{"compound": "NbVB", "space_group": "P3m1, No. 156", "method": "SCAN", "atomic volume [A^3/atom]": 13}
{"compound": "HgAl₂C₂", "space_group": "P-3m1, No. 164", "method": "TPSS", "DOS within ~0.2 eV of E_F [states/eV per atom]": 0.146}
{"compound": "AlB2-type HfB₂", "system": "-2.4% [0001] uniaxial strain, lateral dimensions fixed", "method": "DFT (r2SCAN)", "ρλ along the c-axis [10⁻¹⁶ Ω m²]": 24.80, "strain energy [meV atom⁻¹]": 8.619, "stress along the uniaxial loading direction (positive for tension) [GPa]": -11.72}
{"compound": "Pd₃Lu", "space_group": "Pm-3m, No. 221", "method": "DFT-PBEsol", "remark": "without LO-TO splitting", "maximum zone-center phonon frequency (no LO-TO splitting) [cm-1]": 183}
{"compound": "NbV₂B₆", "space_group": "R-3m, No. 166", "method": "PET-OMAD-S (machine-learned potential)", "Hill-averaged shear modulus G_H [GPa]": 201.7, "polycrystalline Young's modulus (Hill) [GPa]": 478.1, "largest normal-mode wavenumber at the simulation cell's Brillouin-zone center [cm-1]": 935.3, "ΔH_mix relative to NbB₂ (P6/mmm) and VB₂ (P6/mmm) [meV atom⁻¹]": 34.55, "VRH Poisson's ratio": 0.185, "isotropic aggregate V_P [km s⁻¹]": 9.457}
{"compound": "rock-salt CsBr", "method": "DFT (LDA)", "remark": "without LO-TO splitting", "maximum zone-center phonon frequency (no LO-TO splitting) [cm-1]": 84, "measured": "CsBr (Pm-3m): highest zone-centre phonon 76.39 cm⁻¹ (measured phonon dispersion)"}
{"compound": "rutile SnO₂", "system": "at 12 GPa", "method": "HSE06@PBE", "computed direct band gap [eV]": 3.352, "measured": "SnO2 (P42/mnm) at ambient pressure: band gap 3.6 eV (300 K, optical)"}
{"compound": "WMoC₂", "space_group": "Imm2, No. 44", "method": "DFT-PBEsol", "lattice parameter a [angstrom]": 2.896, "b [angstrom]": 5.632, "c lattice constant [angstrom]": 5.015, "calculated density [g cm⁻³]": 12.34, "mean distance to the closest neighbouring atom [angstrom]": 2.184}
{"compound": "Nowotny–Juza LiZnP", "method": "DFT (r2SCAN)", "atomic volume [A^3/atom]": 15, "measured": "volume 16.08 Å³/atom (diffraction)"}
{"compound": "InAlN₂", "space_group": "R3m, No. 160", "system": "-3% equibiaxial strain in (0001)", "method": "DFT-PBEsol", "m_e* [m0]": 0.14}
{"compound": "zinc-blende BeSe", "system": "at 6 GPa", "method": "DFT-PBEsol", "lattice parameter a [angstrom]": 5.028, "calculated density [g cm⁻³]": 4.596, "mean distance to the closest neighbouring atom [angstrom]": 2.177, "shortest Be–neighbor distance in the first coordination shell [angstrom]": 2.177, "maximum first-shell bond length around beryllium [angstrom]": 2.177, "volume change [%]": -6.400, "measured": "BeSe (sphalerite, F-43m) at ambient pressure: a = 5.139 Å (298 K), density 4.315 g/cm³"}
{"compound": "rhombohedral Al₄C₃", "space_group": "R-3m, No. 166", "system": "-0.5% equibiaxial strain in (0001)", "method": "DFT-PBE", "strain energy [meV atom⁻¹]": 0.789, "mean in-plane stress (negative in compression) [GPa]": -2.147}
{"compound": "ZnSiN₂", "space_group": "R-3m, No. 166", "method": "DFT-PBE", "hole effective mass (harmonic mean over directions) [m0]": 0.678}
{"compound": "3C-GeC", "method": "DFT-PBEsol", "B_0 [GPa]": 186}
{"compound": "Cu3Au-type Pd₃Sn", "system": "at the lattice parameters of Pd₃Pb", "method": "DFT-PBEsol", "Hill-averaged shear modulus G_H [GPa]": 54.80, "polycrystalline Young's modulus (Hill) [GPa]": 145.1, "stiffness matrix element C11 [GPa]": 194.3, "stiffness matrix element C12 [GPa]": 108.8, "stiffness matrix element C44 [GPa]": 64.68, "VRH Poisson's ratio": 0.324}
{"compound": "θ-Al₂Cu", "space_group": "I4/mcm, No. 140", "system": "at 1.5 GPa", "method": "DFT-PBEsol", "DOS within ~0.2 eV of E_F [states/eV per atom]": 0.335, "Hill-averaged shear modulus G_H [GPa]": 45.14, "polycrystalline Young's modulus (Hill) [GPa]": 119.8, "stiffness matrix element C11 [GPa]": 190.8, "stiffness matrix element C12 [GPa]": 83.81, "stiffness matrix element C13 [GPa]": 70.88, "measured": "Al2Cu (I4/mcm) at ambient pressure: shear modulus 41.4 GPa (4.2 K, ultrasonic pulse-echo); Al2Cu (body-centred tetragonal, I4/mcm) at ambient pressure: Young's modulus 105 GPa"}